[optB86b-vdW] rhombohedral Sr2IrPt (R3m): density of states within about 0.2 eV of the Fermi energy = 0.852 states/eV per atom, average v_F = 2.854 10⁵ m/s
[GGA-PBEsol] cubic TiCu2Al (Fm-3m): density of states within about 0.2 eV of the Fermi energy = 0.423 states/eV per atom, average v_F = 4.976 10⁵ m/s
[LDA] tetragonal MnCu4ZnGaSn (P4/mmm): density of states within about 0.2 eV of the Fermi energy = 0.346 states/eV per atom, spin polarization ratio near the Fermi energy = -22.89 %, max. atomic spin moment m_s = 3.184 μ_B
[r²SCAN] TiCoGe (P63/mmc): density of states within about 0.2 eV of the Fermi energy = 0.819 states/eV per atom, energy difference ΔE with respect to the P-62m phase = 94.14 meV/atom
[GGA-PBEsol] tetragonal Sc5Pt4Li (P4/mmm): density of states within about 0.2 eV of the Fermi energy = 0.697 states/eV per atom
[SOGGA] monoclinic Fe2Pd2Ni3 (C2/m), -0.8% (001) biaxial strain: density of states within about 0.2 eV of the Fermi energy = 0.956 states/eV per atom, spin polarization ratio near the Fermi energy = -70.08 %, max. atomic spin moment m_s = 2.815 μ_B
[HSE06] hexagonal Ta4SnC2As (P-6m2), +2.4% biaxial strain in (0001), no Poisson relaxation: density of states within about 0.2 eV of the Fermi energy = 0.281 states/eV per atom, ΔE vs. the undeformed cell = 23.32 meV/atom, average in-plane normal stress (+ tensile, − compressive) = 10.12 GPa
[GGA-PBEsol] orthorhombic Hf3InP (Cmcm), [010] axis strained uniaxially by +0.8%: density of states within about 0.2 eV of the Fermi energy = 0.690 states/eV per atom, ΔE vs. the undeformed cell = 0.208 meV/atom, uniaxial stress (tension positive) = 0.528 GPa
[GGA-PBEsol] γ′-Ni3Al, +2% (001) biaxial strain: density of states within about 0.2 eV of the Fermi energy = 0.932 states/eV per atom, average v_F = 2.324 10⁵ m/s, spin polarization ratio near the Fermi energy = -36.66 %, max. atomic spin moment m_s = 0.254 μ_B, ΔE vs. the undeformed cell = 5.646 meV/atom, average in-plane normal stress (+ tensile, − compressive) = 3.840 GPa; vs measured: unstrained Ni3Al (cubic Cu3Au type (L1_2), Pm-3m): ordered moment 0.075 μB (for Ni, magnetisation)
[GGA-PBEsol] orthorhombic TaMoRh8 (Cmmm), -1% (001) biaxial strain: density of states within about 0.2 eV of the Fermi energy = 1.078 states/eV per atom, ΔE vs. the undeformed cell = 3.574 meV/atom, average in-plane normal stress (+ tensile, − compressive) = -4.154 GPa
[BEEF-vdW] hexagonal ZrAgZn (P-62m): density of states within about 0.2 eV of the Fermi energy = 0.857 states/eV per atom
[vdW-DF-cx] tetragonal Pt4Ag3 (I4/mmm): density of states within about 0.2 eV of the Fermi energy = 1.021 states/eV per atom
[LDA] TaNb2WC4 (R3m): density of states within about 0.2 eV of the Fermi energy = 0.347 states/eV per atom
[rSCAN] cubic Mg2Pd (Fm-3m): density of states within about 0.2 eV of the Fermi energy = 0.310 states/eV per atom, average v_F = 10.54 10⁵ m/s
[GGA-PBEsol] Ti4RuAu (P4/mmm), on the lattice of Zr4RuAu: density of states within about 0.2 eV of the Fermi energy = 0.817 states/eV per atom
[vdW-DF3-opt1] tetragonal Ti6In2N (P4/mmm): density of states within about 0.2 eV of the Fermi energy = 1.237 states/eV per atom